Task: estimate the r²SCAN+U result for Sr2FeGaO5 [Ima2].
Answer: volume 13.5 Å³/atom

Task: estimate the DFT-PBE result for guyanaite (chromium oxyhydroxide) [Pnnm].
Answer: volume 7.8 Å³/atom
Measurements on CrO2H (Pmn21) find a volume of 7.82 Å³/atom (diffraction).

Task: estimate the DFT-r2SCAN result for Ca7LaRu [Cmcm].
Answer: heat of formation -0.07 eV per atom

Task: estimate the DFT-r2SCAN result for CaTa3C4 [R-3m].
Answer: volume 12.1 Å³/atom

Q: What does DFT-HSE06 give for Tl2Cu3GaSe4 [P42/mcm]?
A: The computed smallest direct band-gap energy Eg,dir is 0.93 eV.

Q: What does DFT-PBE give for manganese heptoxide (Mn2O7) [Cmm2] (spin-unpolarized)?
A: The volume is 22.9 Å³/atom.
In experiments on Mn2O7 (P21/c), the volume is 14.65 Å³/atom (diffraction).

Q: What does DFT-HSE06 give for Be2PN3 [Cmc2_1]?
A: The volume is 7.7 Å³/atom.

Q: What does DFT-r2SCAN give for rock-salt cesium hydride?
A: The computed Eg is 2.69 eV.
Experimentally, it has a band gap of 4.4 eV (at zero pressure).

Task: estimate the DFT-PBE result for MgOs2Si [P4/mmm].
Answer: volume 14.2 Å³/atom

Q: What does DFT-r2SCAN give for iron(II) chromate (FeCrO4) [Cmcm]?
A: The net spin moment is 0.67 μ_B/atom.

Task: estimate the DD-r²SCANH result for orthorhombic magnesium silicon nitride [Pna2_1].
Answer: DD-r2SCANH minimum direct gap minus fundamental gap 0.45 eV

Task: estimate the DFT-r2SCAN result for BBO (BaB2O4) [R-3c].
Answer: D_calc 3.72 g/cm^3 and energy of cohesion 6.58 eV per atom
In experiments on BaB2O4 (β, R3c), the density is 3.849 g/cm³.

Q: What does DD-r²SCANH give for KOCN [R3m]?
A: The DD-r2SCANH minimum direct gap minus fundamental gap is 0.25 eV.

Task: estimate the DFT-r2SCAN result for CaBe2Ge2 [P4/nmm].
Answer: D_calc 4.26 g/cm^3, decomposition energy (negative if stable) 28 meV/atom, energy of cohesion 3.80 eV per atom and electronic DOS g(EF) 0.14 per eV per atom
Experiment gives it a density of 4.21 g/cm³ (CaBe2Ge2 type, X-ray diffraction).

Q: What does DFT-PBE give for CaMgTe2 [Pna2_1]?
A: The net spin moment is 0.00 μ_B/atom.

Task: estimate the DFT-r2SCAN result for TlCu2GaSe4 [Pmn21].
Answer: heat of formation -0.43 eV per atom

Q: What does DFT-PBE give for Rb2SnO3 [Cmc21]?
A: The heat of formation is -1.56 eV per atom.

Q: What does DFT-PBE give for PbBiO2Br [Cmcm]?
A: The D_calc is 8.08 g/cm^3, the decomposition energy (negative if stable) is -52 meV/atom and the energy of cohesion is 3.82 eV per atom.

Task: estimate the DFT-r2SCAN result for BaOs2O6 [Amm2].
Answer: heat of formation -1.65 eV per atom

Task: estimate the DFT-PBE result for Zr2Ta3B3N2 [Cmcm].
Answer: heat of formation -1.17 eV per atom

Q: What does r²SCAN+rVV10 give for WSe6ICl6 [P-1]?
A: The D_calc is 4.28 g/cm^3, the decomposition energy (negative if stable) is 10 meV/atom and the energy of cohesion is 2.97 eV per atom.

Task: estimate the r²SCAN+U result for CdNi2F7 [C2/c].
Answer: maximum local moment m_max 1.69 μB, saturation magnetic polarisation Js 0.00 T and energy of the lowest non-ferromagnetic order relative to the ferromagnetic state -11.7 meV per magnetic atom

Task: estimate the G₀W₀@HSE06 result for Sr2BN2(N3) [R-3m] (start: HSE06).
Answer: lowest direct HSE06+G0W0 bandgap 4.95 eV and difference between the lowest direct and fundamental band gaps (E_dir − Eg) from G₀W₀ on top of HSE06 0.36 eV

Q: What does DFT-r2SCAN give for Ir2MnGe [Fm-3m]?
A: The volume is 14.0 Å³/atom.

Q: What does r²SCAN+rVV10 give for KF [Cmmm] (no spin)?
A: The K0 is 22 GPa.
In experiments on KF (Fm-3m), the bulk modulus is 30.5 GPa.

Q: What does HSEsol give for Ag2PdCl6 [Fm-3m]?
A: The computed Eg is 1.88 eV.

Task: estimate the DFT-r2SCAN result for Sc2Fe2Ir4B [P4/mmm].
Answer: D_calc 12.60 g/cm^3, decomposition energy (negative if stable) 208 meV/atom, energy of cohesion 6.32 eV per atom and electronic DOS g(EF) 0.44 per eV per atom

Q: What does DFT-r2SCAN give for SrGa2Ge4 [Cmcm]?
A: The volume is 22.3 Å³/atom.

Q: What does DFT-r2SCAN give for CsCdSbS3 [Ama2]?
A: The net spin moment is 0.00 μ_B/atom.

Task: estimate the HSE06 with spin-orbit coupling result for CsPbBi [Imm2].
Answer: minimum direct gap minus fundamental gap from HSE06 with spin-orbit coupling 0.03 eV and decrease in the HSE06 bandgap on including SOC 0.13 eV

Task: estimate the DFT-r2SCAN result for NaMoClF3 [Cc].
Answer: volume 15.2 Å³/atom

Task: estimate the r²SCAN+rVV10 result for LaYS4 [P2_1].
Answer: volume 21.5 Å³/atom